Computed values

CdTeO₃ in Pbca, No. 61
functional: r2SCAN+rVV10
formation energy: -1.26 eV/atom
observed: CdTeO3 (phase not stated): formation enthalpy = -645.6 kJ/mol (crystalline)

Al₇ScAs in P4/nmm, No. 129, nonmagnetic calculation
functional: r²SCAN
formation energy: -0.25 eV/atom

Po₂Te in C2, No. 5
functional: optB86b-vdW
formation energy: -0.01 eV/atom

Cr₃Lu₉Sb₄O₂₈ in P2, No. 3
functional: r2SCAN+U
formation energy: -3.01 eV/atom

SiO₂ in Ibam, No. 72
functional: r²SCAN
formation energy: -3.00 eV/atom
observed: SiO2 (tridymite): formation enthalpy = -217.1 kcal/mol

BeZn₃S₄ in R3m, No. 160
functional: r²SCAN
formation energy: -1.00 eV/atom

Pt2Mo-type Ni₂Mo in Immm, No. 71
functional: r²SCAN
formation energy: -0.04 eV/atom

TaTl₃S₂ in P-6m2, No. 187
functional: r2SCAN+rVV10
formation energy: -0.67 eV/atom

orthorhombic PbSrO₃
functional: r²SCAN
formation energy: -1.93 eV/atom
observed: formation enthalpy = -949.4 kJ/mol (powder, 298.15 K, isoperibol solution calorimetry in 6M HCl)

Sn₂Ti₅Cu₇Na₁₄O₂₈ in C2/m, No. 12
functional: r2SCAN+U
formation energy: -2.03 eV/atom

KIr4O8 in I4/m
functional: GGA-PBEsol
formation energy: -0.91 eV/atom

Ca3Mg5Zn10 in Cc
functional: r²SCAN
formation energy: -0.22 eV/atom